Simulation summary

Formula, Space group, Case, Theory, Remark, Result, measured
SiIn, P6_3mc, -, PET-OMAD-S (machine-learned potential), -, energy relative to the I-4m2 structure 122.4 meV/atom, -
ordered BaZr0.5Ti0.5O3, P4/mmm, -1.5% biaxial strain in the (001) plane, MACE-MPA-0 (machine-learned potential), -, volume 14.0 Å³/atom, -
Mo-Re compound Mo4Re, C2/m, "+1% biaxial strain in the (001) plane, other dimensions held", PET-OMat-S (machine-learned potential), -, "energy relative to the unstrained cell 5.632 meV/atom; mean in-plane stress, positive in tension 5.624 GPa", -
PAsO4, Pnma, -1% biaxial strain in the (100) plane, r2SCAN+D3(BJ), doubtful, hole mass (harmonic mean over directions) 3.488 m_e, -
Pt2CoVSi4 (platinum cobalt vanadium silicide), Pm, -, PET-OMat-S (machine-learned potential), -, energy of formation -0.50 eV/atom, -
In2NP, P3m1, +1.5% shear strain between [1-100] and [0001], PET-MAD-S 1.6 (machine-learned potential), without LO-TO splitting, top optical phonon 501 cm-1, -
ordered In0.5Ga0.5S, -, 2D sheet, GGA-PBEsol, -, energy of formation -0.56 eV/atom, -
ordered Zr0.5Ti0.5Ge0.5Si1.5, C2, -, DFT-LDA, -, density of states within about 0.2 eV of the Fermi level 0.347 states/eV per atom, -
KNaVO3 (potassium sodium vanadium oxide), C2/c, -, PBE+U, -, largest spin moment on one atom 1.040 μB, -
Na5H7Se4O18, P-1, +2.4% biaxial strain in the (010) plane, r²SCAN, -, lattice constant a 6.066 Å; lattice constant b 7.152 Å; lattice constant c 10.07 Å; density 2.950 g/cm³; mean distance to the nearest neighbour 1.507 Å; shortest distance from Na to its first shell of neighbours 2.272 Å, "Na5H7Se4O18 (P-1): a = 5.954 Å (diffraction, on the paper's own axes)"
Ba2HfMnO6, P4/mmm, -, AM05, not the ground state, density of states at the Fermi level 0.169 states/eV per atom; spin polarisation near the Fermi level 99.99 %; largest spin moment on one atom 2.775 μB, -
ordered CdS0.5Se0.5, P3m1, -, MACE-MPA-0 (machine-learned potential), without LO-TO splitting, top optical phonon 239 cm-1, -
CdHgSTe, P3m1, -1% biaxial strain in the (0001) plane, GGA-PBEsol, -, "energy relative to the unstrained cell 1.531 meV/atom; mean in-plane stress, positive in tension -0.778 GPa", -
praseodymium(III) oxide, P-3m1, -, LAK, -, largest spin moment on one atom 1.836 μB, -
zirconium nitride iodide, -, 2D sheet, GGA-PBEsol, -, computed band gap 0.65 eV, -
ordered Cd0.75Zn0.25O, Cm, -, MACE-MPA-0 (machine-learned potential), -, energy of formation -1.23 eV/atom, -
In3Al2N2Sb3, Imm2, -, PET-OMat-S (machine-learned potential), -, energy of formation 0.07 eV/atom, -
monoclinic zirconium dioxide, -, "+3% biaxial strain in the (001) plane, other dimensions held", GGA-PBE, doubtful, hole mass (harmonic mean over directions) 2.574 m_e, -
SnSi2O6, C2, -, SevenNet-0 (machine-learned potential), -, volume 15.0 Å³/atom, -
GST124, R-3m, -, PET-OMat-S (machine-learned potential), -, volume 30.0 Å³/atom, -
bismuth oxyselenide, I4/mmm, -, AM05, -, elastic constant C33 122.0 GPa; elastic constant C44 21.10 GPa, -
ZrSnSe3Te, -, "sheet, -1.5% biaxial strain in its plane", GGA-PBE, -, density of states within about 0.2 eV of the Fermi level 0.166 states/eV per atom, -
ordered GeS0.5Se0.5, -, "2D sheet, +2% uniaxial strain along a shortest lattice vector", GGA-PBEsol, -, ionization energy 4.50 eV, -
L12 lanthanum tristannide, Pm-3m, -, GGA-PBEsol, -, lattice constant a 4.732 Å; density 7.760 g/cm³; mean distance to the nearest neighbour 3.346 Å; shortest distance from Sn to its first shell of neighbours 3.346 Å; longest distance from Sn to its first shell of neighbours 3.346 Å, a = 4.769 Å